Computed values

- InCuPt2 (P4/mmm, tetragonal), constrained to the Pt2CuAl lattice: MACE-MPA-0 (machine-learned potential) (remark: without LO-TO splitting) highest zone-center phonon frequency 247 cm-1
- dihafnium silicide (I4/mcm, tetragonal): DFT-PBEsol density of states within about 0.2 eV of the Fermi level 0.411 states/eV per atom, Drude plasma energy (mean over directions) 3.622 eV, Drude plasma energy (in the basal plane) 2.856 eV, Drude plasma energy (along c) 4.801 eV, resistivity times mean free path, ρλ (mean over directions) 18.54 10⁻¹⁶ Ω m², resistivity times mean free path, ρλ (in the basal plane) 27.63 10⁻¹⁶ Ω m²
- Al3NP2 (P3m1, trigonal), +0.8% equibiaxial strain in (11-20): DFT (r2SCAN) volume 17.0 Å³/atom
- palladium (Fm-3m, cubic): DFT-PBEsol volume 14.5 Å³/atom; vs measured: volume 14.75 Å³/atom (diffraction)
- gamma-VH2 (Fm-3m): PW91 calculated band gap 0.00 eV
- Ga2AlP3 (I-4m2): PET-OMat-S (machine-learned potential) (remark: without LO-TO splitting) highest zone-center phonon frequency 437 cm-1
- ZnSiN2 (R-3m), +0.8% biaxial strain in the (0001) plane: DFT-PBEsol strain normal to the (0001) plane -0.320 %
- cubic boron nitride: DFT-PBEsol volume 5.9 Å³/atom; vs measured: volume 5.91 Å³/atom (diffraction)